DFT-PBEsol gives LiSnNO (space group #29) a mean atomic volume of 13 Å^3/atom. DFT (LDA) gives ScNbN2Br2 (space group Pmm2) a mean atomic volume of 19 Å^3/atom. PBE+D3(BJ) predicts that Ga8Te3Se3S2 (space group #6) has a mean atomic volume of 26 Å^3/atom. DFT-PBE gives TaTiSi2 (space group #47) a mean atomic volume of 15 Å^3/atom. DFT (LDA) gives Sn2GeSi3C6 (space group P-62m) a mean atomic volume of 16 Å^3/atom. SevenNet-0 (machine-learned potential) predicts that MgLiSn (space group #216) has a mean atomic volume of 22 Å^3/atom. PBEsol+D3(BJ) gives TeSe2 (space group C2) (remark: doubtful: it relaxed to a cell whose proportions differ from the given one's by over 8%) a mean atomic volume of 24 Å^3/atom. DFT (LDA) gives CaMg3F8 (space group #221) a mean atomic volume of 10 Å^3/atom. DFT-PBEsol predicts that Al2InGa3P6 (space group #8) has a mean atomic volume of 21 Å^3/atom. PBE+D3(BJ) gives BiSbTe3 (space group #12) a mean atomic volume of 32 Å^3/atom. SevenNet-l3i5 (machine-learned potential) predicts that ordered Mg0.75Zn0.25Te (space group #215) has a mean atomic volume of 33 Å^3/atom. DFT-PBEsol gives ordered In0.5Ga0.5Sb (space group #156) a mean atomic volume of 32 Å^3/atom. PBE+D3(BJ) predicts that Se2S (space group #5) has a mean atomic volume of 24 Å^3/atom. DFT-r2SCAN gives Ge2N2O (space group Cmc21) a mean atomic volume of 14 Å^3/atom. In the lab, Ge2N2O (Cmc21) shows a volume of 13.68 Å³/atom (diffraction). DFT-PBE gives Zn4SnGeSi2N8 (space group P1) a mean atomic volume of 12 Å^3/atom. DFT-PBEsol gives ordered CsBr0.25Cl0.75 (space group #229) a mean atomic volume of 35 Å^3/atom.